Co2NiIn3 (C2/m) by r2SCAN meta-GGA (remark: without LO-TO splitting) → highest zone-center phonon frequency 224 cm-1
SeZn (R3m) by r2SCAN meta-GGA (remark: without LO-TO splitting) → highest zone-center phonon frequency 243 cm-1; vs experimental value: SeZn (zinc blende, F-43m): highest zone-centre phonon = 205 cm⁻¹ (powder, 300 K, Raman scattering)
ordered Sn0.5Ge0.5 (Imm2) by PET-MAD-S 1.6+D3(BJ) (machine-learned potential) (remark: without LO-TO splitting) → highest zone-center phonon frequency 250 cm-1
PtRu3 (Pm-3m) by DFT (PBEsol) (remark: without LO-TO splitting) → highest zone-center phonon frequency 193 cm-1
Ta2Se (P4/nmm), -2.4% uniaxial strain along [110] by HSE06+D3(BJ) (remark: without LO-TO splitting) → highest zone-center phonon frequency 242 cm-1
AsCoPd (F-43m) by DFT (PBEsol) (remark: without LO-TO splitting) → highest zone-center phonon frequency 244 cm-1
ordered ZnSe0.8Te0.2 (I-4m2), under biaxial strain of +2% in the (100) plane, other dimensions fixed by DFT (PBEsol) (remark: without LO-TO splitting) → highest zone-center phonon frequency 223 cm-1
HgZn4SSe4 (R3m), -0.5% biaxial strain in the (10-10) plane by MACE-MPA-0 (machine-learned potential) (remark: without LO-TO splitting) → highest zone-center phonon frequency 299 cm-1
AuSbSn (F-43m) by DFT-LDA (remark: without LO-TO splitting) → highest zone-center phonon frequency 103 cm-1
C2SiZr (Cm) by PET-OMAD-S (machine-learned potential) (remark: without LO-TO splitting) → highest zone-center phonon frequency 851 cm-1
Ta3ZrW2 (P4/mmm), +1% uniaxial strain along [001] by DFT (PBEsol) (remark: without LO-TO splitting) → highest zone-center phonon frequency 184 cm-1
Au4InY (Cmmm) by PET-OMat-S (machine-learned potential) (remark: without LO-TO splitting) → highest zone-center phonon frequency 165 cm-1